Calculated properties

Compound & Space group & System & experiment & Method & Remark & Result \\
\hline
monoclinic ordered Ta1.5Nb0.5O5 & Pm & +4.5% shear strain between [100] and [010] & - & PBE & - & CBM effective mass 0.67 m0 \\
SnPb3Se3Te & Pm & - & - & B3LYP & doubtful: the step to a band edge, which was taken from another method's bands, may not hold here & calculated min. direct gap 0.947 eV \\
tetragonal Li2MgZrO4 & I-4m2 & +0.8% uniaxial strain along [001] & - & rigid-ion Morse (force field) & - & minimum optical phonon frequency ω_min at the Γ point (imaginary modes negative) -153.8 cm⁻¹ \\
hexagonal WNbP2Br2 & P-6m2 & -1.6% biaxial strain in the (0001) plane & - & rev-vdW-DF2 & - & electronic DOS in a window of about ±0.2 eV centered on the Fermi energy 0.714 states/eV per atom; strain energy 5.414 meV per atom; average in-plane stress (tensile positive) -2.714 GPa \\
tetragonal PbCaZr2O6 & P4/mmm & - & - & LDA & - & calculated Eg 2.89 eV \\
orthorhombic FeCoB & Ima2 & +0.75% biaxial strain in the (001) plane & - & LDA & - & longest Co bond length in the first coordination shell 2.633 Å; εzz (z normal to the (001) plane) -0.650 % \\
B2 IrAl & Pm-3m & - & - & LDA & - & average Fermi velocity 4.380 10⁵ m/s \\
tetragonal Pb3STe2 & I4/mmm & +1.2% uniaxial strain along [001] & - & PBEsol & - & calculated Eg 0.15 eV \\
orthorhombic ordered Sc0.5Ga0.25Al0.25N & Imm2 & +1% uniaxial strain along [010] & - & MACE-MPA-0+D3(BJ) (machine-learned potential) & - & mean atomic volume 10.3 Å3/atom \\
rhombohedral BiFeO3 & R3c & on the lattice of BiNiO3 & BiFeO3 (R3c): ordered moment 3.9 μB (for Fe, give or take 0.2, including the spin that spreads onto neighbouring oxygen, at 5 K, by inelastic neutron scattering, on a single crystal) & PBE & - & electronic DOS in a window of about ±0.2 eV centered on the Fermi energy 0.629 states/eV per atom; near-EF spin polarization -58.03 %; max. atomic spin moment ms 2.933 μB \\
tetragonal TiCo & P4/nmm & - & - & PBEsol & - & mean atomic volume 13.0 Å3/atom \\
Heusler MnFe2Si & - & +2.4% uniaxial strain along [111], other dimensions held & - & PBEsol & - & average nearest-neighbor distance 2.396 Å; minimum first-shell coordination distance d_min of Mn 2.399 Å; longest Mn bond length in the first coordination shell 2.440 Å \\
hcp Zn & P63/mmc & - & - & LDA & doubtful & average Fermi velocity 15.15 10⁵ m/s \\
NbW3S8 & - & 2D slab, -2.4% uniaxial strain along a shortest lattice vector & - & PBEsol & - & electron work function 5.76 eV \\
LiAsSe2 & Cc & - & - & PBEsol & - & E_f -0.56 eV atom⁻¹ \\
B2 AgY & - & - & band gap 0 eV (B2 (CsCl type), a metal, no gap) & r2SCAN & - & calculated Eg 0.00 eV \\
Te-I & - & -1.2% uniaxial strain along [1-100] & - & PBEsol & - & strain energy 0.619 meV per atom; tension-positive uniaxial stress -0.398 GPa \\
orthorhombic ordered W0.25Mo0.75S2 & Pmm2 & +1.2% biaxial strain in the (010) plane & - & HSE06@PBE & - & calculated Eg 1.23 eV \\
rhombohedral PtAgIr3 & R3m & - & - & PBE & - & E_f 0.18 eV atom⁻¹ \\
InGa3O6 & Cm & +0.8% uniaxial strain along [001] & - & PBE & doubtful: the differences between the cells may be largely numerical noise or rounding & CBM effective mass 0.20 m0 \\
tetragonal Ba2ZrPbO6 & P4/mmm & - & - & PBEsol & - & calculated Eg 0.51 eV \\
rhombohedral HfSiC2 & R3m & - & - & PET-OMat-S (machine-learned potential) & - & single-crystal elastic constant C44 21.94 GPa; Hill-averaged Poisson ratio 0.347; longitudinal sound speed in the polycrystalline material 5.687 km s⁻¹; polycrystalline transverse sound velocity 2.755 km s⁻¹; Debye temperature (elastic) 388.5 K \\
laurite (RuS2) & - & - & - & SevenNet-l3i5 (machine-learned potential) & - & minimum optical phonon frequency ω_min at the Γ point (imaginary modes negative) 125.4 cm⁻¹ \\
tetragonal ordered GaP0.5As0.5 & P-4m2 & on the lattice of Al2PAs & unstrained GaP0.5As0.5 (alloy, F-43m): band gap 2.05 eV & PBE+D4 & - & calculated Eg 1.08 eV \\
LiAg & Cmcm & - & - & PBEsol & - & electronic DOS in a window of about ±0.2 eV centered on the Fermi energy 0.270 states/eV per atom; average Fermi velocity 9.624 10⁵ m/s \\
tetragonal ordered Ta0.5Nb0.5Co3 & P4/mmm & +1.6% biaxial strain in the (001) plane & - & MACE-MPA-0 (machine-learned potential) & - & mean atomic volume 12.3 Å3/atom \\
Zr3C2 & R3m & - & - & LDA & - & E_f -0.78 eV atom⁻¹ \\
cubic PtMnSi & F-43m & - & - & r2SCAN & - & minimum optical phonon frequency ω_min at the Γ point (imaginary modes negative) 233.6 cm⁻¹ \\
chalcopyrite LiGaTe2 & - & - & band gap 2.31 eV (chalcopyrite) & HSE06@PBE & - & calculated min. direct gap 2.454 eV \\
monoclinic CsAuBr3 & C2/m & on the lattice of RbAuBr3 & unstrained CsAuBr3 (distorted perovskite, I4/mmm): optical gap 1.6 eV (optical reflectivity) & HSE06 & - & calculated Eg 1.18 eV \\
orthorhombic SnPbO2 & Cmc2_1 & +4.5% biaxial strain in the (001) plane, other dimensions held & - & HSE06@PBE & - & calculated min. direct gap 2.587 eV \\
orthorhombic ScTa2V & Pmm2 & - & - & r2SCAN & - & electronic DOS in a window of about ±0.2 eV centered on the Fermi energy 0.979 states/eV per atom; average Fermi velocity 3.219 10⁵ m/s \\